Simulation summary

When the cadmium magnesium selenide CdMg3Se4 [Cm] is calculated with WC, the me* is 0.16 m_e.
We ran MACE-MPA-0 (machine-learned potential) on HgGeO3 [R-3c] and found that its stiffness matrix element C44 is 61.41 GPa, its highest Γ-point phonon frequency of the simulation cell is 605.1 cm-1, its polycrystalline Poisson's ratio ν (Hill average) is 0.299, its aggregate compressional wave velocity VP is 5.357 km/s, its transverse wave speed cT in a polycrystalline solid is 2.866 km/s and its Debye temperature from elastic wave velocities is 424.0 K.
We ran PET-OMat-S (machine-learned potential) on AlGaPAs [P-4m2] (periodic 4/4 multilayer) and found that its V/N is 22 Å^3/atom.
We ran DFT-PBEsol on MoSiC2 [P63mc] and found that its density ρ is 5.347 g cm⁻³, its mean nearest-neighbour distance is 1.925 Å, its lattice parameter a is 3.091 Å, its c is 11.12 Å and its average distance d_avg from Mo to the 4 nearest atoms is 2.039 Å.
We ran DFT-r2SCAN on Sc2Ta2AuAg [Cm] (remark: doubtful: it includes the strain energy of another functional's geometry) and found that its formation enthalpy is -0.1 eV per atom.
When the hafnium titanium hydride HfTiH4 [P4/mmm] (periodic 1/1 multilayer) is calculated with TPSS, the DOS within ~0.4 eV of EF is 0.304 states/eV per atom.
We ran SCAN on half-Heusler MgCuSb [F-43m] and found that its DOS within ~0.4 eV of EF is 0.127 states/eV per atom.
We ran DFT (LDA) on TaNbCN [P3m1] (periodic 3/3 multilayer) (remark: doubtful: it includes the strain energy of another functional's geometry) and found that its formation enthalpy is -0.9 eV per atom.
When a nanosheet of TiSeTe (2L, parallel orientation, Se eclipsing Se) is calculated with DFT (LDA), the DOS within ~0.2 eV of EF is 0.433 states/eV per atom and the interlayer binding energy of the bilayer is 0.275 J m-2.
We ran GFN1-xTB (tight binding) on Al2AsP [P3m1] (periodic 4/4 multilayer) and found that its V/N is 21 Å^3/atom.
When Fe4CoCuNi2 [P4/mmm] (2 + 2 superlattice) is calculated with DFT-PBE, the formation enthalpy is 0.0 eV per atom.
When Cd4TeSSe2 [P3m1] (periodic 1/1 multilayer) is calculated with DFT-HSE06, the calculated bandgap energy is 0.7 eV.
We ran MEAM (force field) on FeCo2Ni intermetallic [P3m1] and found that its V/N is 11 Å^3/atom.
We ran DFT-PBE on rutile NbO2 [P42/mnm] and found that its DOS within ~0.4 eV of EF is 0.463 states/eV per atom.
We ran DFT-r2SCAN on MnCoPt2Pd2Ni2 [Pmmm] (periodic 1/1 multilayer) and found that its magnetization M is 1.2 μB per atom.
We ran DFT-r2SCAN on the silver indium telluride AgInTe2 [I-42d] and found that its formation enthalpy is -0.4 eV per atom. Experiment gives AgInTe2 (I-42d) a formation enthalpy of -123 kJ/mol.
We ran SCAN on Th2SiGeTe2 [P4/nmm] (periodic 2/2 multilayer) (remark: doubtful: it includes the strain energy of another functional's geometry) and found that its formation enthalpy is -1.0 eV per atom.
We ran DFT-r2SCAN on HfBiZn intermetallic [Pmmn] (periodic 2/2 multilayer) and found that its density ρ is 10.19 g cm⁻³, its mean nearest-neighbour distance is 2.943 Å, its lattice parameter a is 3.241 Å, its b is 10.03 Å, its c is 9.081 Å and its average distance d_avg from Bi to the 4 nearest atoms is 3.111 Å.
We ran EAM (force field) on fcc Pb and found that its V/N is 30 Å^3/atom. Experiment gives it a volume of 30.33 Å³/atom (diffraction).
When cubic KTaO3 is calculated with DFT-PBEsol, the calculated bandgap energy is 2.1 eV. Experimentally, KTaO3 (Pm-3m) has a band gap of 3.5 eV (perovskite).
When WC-type TaN is calculated with MACE-MPA-0 (machine-learned potential), the V/N is 11 Å^3/atom. Experimentally, it has a volume of 10.78 Å³/atom (diffraction).
We ran DFT-PBEsol on BaSrMoWO6 [P4/mmm] (periodic 2/2 multilayer) and found that its DOS within ~0.4 eV of EF is 0.353 states/eV per atom.
When the niobium aluminum gallium carbide Nb4AlGaC2 [P-6m2] (periodic 1/1 multilayer) is calculated with DFT-PBE, the V/N is 15 Å^3/atom.
When SrSeS [Cmmm] (periodic 1/1 multilayer) is calculated with DFT-r2SCAN, the mh* (harmonic average over directions) is 0.817 m_e.
When the thallium lead iodide TlPbI3 [Cmcm] is calculated with DFT (LDA), the mh* (harmonic average over directions) is 0.528 m_e.
When a nanosheet of ZrSeTe (bilayer, 0° twist, Te at the hollow site) is calculated with DFT-r2SCAN (remark: doubtful), the E_vac − E_CBM is 5.2 eV.
When Na3As-type Na3P is calculated with PET-OMat-S (machine-learned potential), the V/N is 24 Å^3/atom. Experiment gives it a volume of 23.32 Å³/atom (165 K, diffraction).
We ran DFT-r2SCAN on NiPtAg2Cu4 [P4/mmm] (1 + 1 superlattice) (remark: doubtful: it includes the strain energy of another functional's geometry) and found that its formation enthalpy is 0.1 eV per atom.
We ran DFT-PBE on the aluminum gallium nitride AlGaN2 [Pmn21] (periodic 2/2 multilayer) and found that its V/N is 11 Å^3/atom.
When Ge4S2TeSe [Pm] (periodic 2/2 multilayer) is calculated with DFT (LDA) (remark: doubtful: it includes the strain energy of another functional's geometry), the formation enthalpy is -0.3 eV per atom.
We ran DFT-HSE06 on Ga3PAsSb [Imm2] and found that its calculated bandgap energy is 1.1 eV.
When Y2GaN3 [P-3m1] is calculated with DFT-PBE, the formation enthalpy is -1.1 eV per atom.